Simulation summary

[DFT (r2SCAN)] IrCo2RuSi4 [Pmmm, no. 47], at 15 gigapascals: volume = 11.2 Å³/atom
[DFT (r2SCAN)] Sc3HfAg4 [I4/mmm, no. 139], ordered I4/mmm structure with 42% unlike-atom pairs: density of states within about 0.4 eV of the Fermi level = 0.959 states/eV per atom, energy relative to the P4/mmm order = 1.807 meV/atom
[mBEEF] Cd8SeS3Te4 [Pm, no. 6]: theoretical band gap = 0.60 eV
[SevenNet-l3i5 (machine-learned potential)] HfTiBr6 [Fm-3m, no. 225] (remark: not the ground state; without LO-TO splitting): highest zone-center phonon frequency = 213 cm-1
[hybrid DFT (HSE06)] Ag2MoBr6 [R-3], +1% uniaxial strain along [11-20]: net magnetic moment = 0.22 μB/atom
[DFT (PBEsol)] Ca4Ni4Si3Ge [R3, no. 146], +1.5% (0001) biaxial strain: volume = 19.1 Å³/atom
[PET-OMat-S (machine-learned potential)] Zn2TiO4 [P4322], +0.75% biaxial strain in the (001) plane: energy relative to the unstrained cell = 0.704 meV/atom, mean in-plane stress, positive in tension = 1.334 GPa
[SOGGA11] NiGe2SeTe2 [I4/mmm, no. 139] (remark: not the ground state; doubtful): density of states within about 0.2 eV of the Fermi level = 0.578 states/eV per atom
[hybrid DFT (HSE06)] double perovskite Cs2NaScCl6 [Fm-3m]: theoretical band gap = 5.56 eV
[AM05] Pt5NiSnSi2 [I-4m2, no. 119] (remark: doubtful: it includes the strain energy of another functional's geometry): formation energy = -0.60 eV/atom
[r2SCAN0] PbHg3Te4 [P-43m, no. 215]: volume = 37.9 Å³/atom
[DFT (PBEsol)] Cr5NiSe8 [P2/m, no. 10] (remark: doubtful): formation energy = -0.44 eV/atom
[DFT (r2SCAN)] Nb6FeSb2 [P-62m, no. 189]: theoretical band gap = 0.00 eV
[DFT (LDA)] β-brass (CuZn), -0.75% (111) biaxial strain (remark: without LO-TO splitting): highest zone-center phonon frequency = 249 cm-1
[PET-MAD-S 1.6 (machine-learned potential)] Sr2LiAuP2 [Pmm2, no. 25]: formation energy = -1.06 eV/atom
[hybrid DFT (HSE06)] Cs2SiF6 [Fm-3m, no. 225], -2% (111) biaxial strain: lattice constant a = 8.950 Å, density = 3.783 g/cm³, mean distance to the nearest neighbour = 2.025 Å, shortest distance from Si to its first shell of neighbours = 1.697 Å, longest distance from Si to its first shell of neighbours = 1.697 Å, strain normal to the (111) plane = 2.006 %; vs lab value: unstrained Cs2SiF6 (Fm-3m): a = 8.89 Å
[HSEsol] RbTlSc2Te4 [P-6m2]: theoretical band gap = 1.10 eV
[PET-MAD-S 1.6 (machine-learned potential)] SnSi8C [R3m, no. 160]: elastic constant C44 = 45.59 GPa, Poisson's ratio (Hill average) = 0.270, Vickers hardness (empirical estimate) = 7.216 GPa, longitudinal speed of sound in a polycrystal = 7.057 km/s, transverse speed of sound in a polycrystal = 3.960 km/s, elastic Debye temperature = 488.6 K
[DFT (r2SCAN)] Ba2GaBi2 [Cmc21, no. 36]: formation energy = -0.83 eV/atom
[r2SCANh] Sb4Ta2O11 [P-1, no. 2], under biaxial strain of +3% in the (001) plane, other dimensions fixed: theoretical band gap = 3.80 eV
[DFT (LDA)] GeSc2Se2Te2 [R-3m, no. 166] (remark: without LO-TO splitting): highest zone-center phonon frequency = 261 cm-1
[SCAN] Sr2Pt3AuSn4 [P-4m2] (remark: doubtful): density of states within about 0.2 eV of the Fermi level = 0.381 states/eV per atom
[TPSS] CoSnO3 [R-3, no. 148]: largest spin moment on one atom = 2.628 μB
[r2SCAN0] CuGeF4 [C2/c, no. 15]: net magnetic moment = 0.17 μB/atom